Eu3InP3 (Pnma): theory against experiment

Density: calculated: r²SCAN+rVV10 6.23 g/cm³ | experiment: 6.018 g/cm³ (orthorhombic, single crystal, X-ray density from lattice parameters)
Volume: calculated: r²SCAN+rVV10 25.26 Å³/atom | experiment: 26.16 Å³/atom (140 K, diffraction)
Band gap: calculated: hybrid DFT (HSE06) 0.17 eV; r²SCAN+rVV10 0.00 eV | experiment: 0.5 eV (approximate, from Eg/2kT fit over 130-300 K, resistivity vs temperature)